DFT results

Within HSE06 hybrid DFT, Cu2 Se1 Sn1 Te3 Zn1 [P1, no. 1] is found to have a computed minimum direct band gap of 0.70 eV and a computed band-gap energy (incl. SOC) of 0.44 eV. Within HSE06 hybrid DFT, Zn5Se4S [R3m] is found to have a computed minimum direct band gap of 2.40 eV and a computed band-gap energy (incl. SOC) of 2.26 eV. In the lab, ZnS0.2Se0.8 (P63mc) shows a band gap of 2.84 eV (nanostructure, UV-vis absorption edge). Within r2SCAN+U, Mn2Ge3O8 [P4332] is found to have a computed minimum direct band gap of 2.74 eV and a computed band-gap energy (incl. SOC) of 2.74 eV. PbS2 (lead(IV) sulfide) [R-3m, no. 166] was studied in HSE06 hybrid DFT, where its computed minimum direct band gap equals 0.94 eV. Within HSE06 hybrid DFT, Cd1 P2 Sr2 [Cmc21, no. 36] is found to have a computed minimum direct band gap of 1.66 eV. Sr3CaO4 [Pm-3m] was studied in HSE06 hybrid DFT, where its computed minimum direct band gap equals 4.86 eV, its computed band-gap energy (incl. SOC) equals 4.83 eV, its mass per unit volume equals 4.66 g/cm3 and its E_hull (compound itself excluded from the hull) equals 35 meV atom⁻¹. Ba2 O17 P6 [P21, no. 4] was studied in HSE06 hybrid DFT, where its computed minimum direct band gap equals 7.51 eV and its computed band-gap energy (incl. SOC) equals 7.51 eV. Within HSE06+D3, Sm2H4Se [R-3m] (remark: 4f levels left out) is found to have a computed minimum direct band gap of 2.13 eV.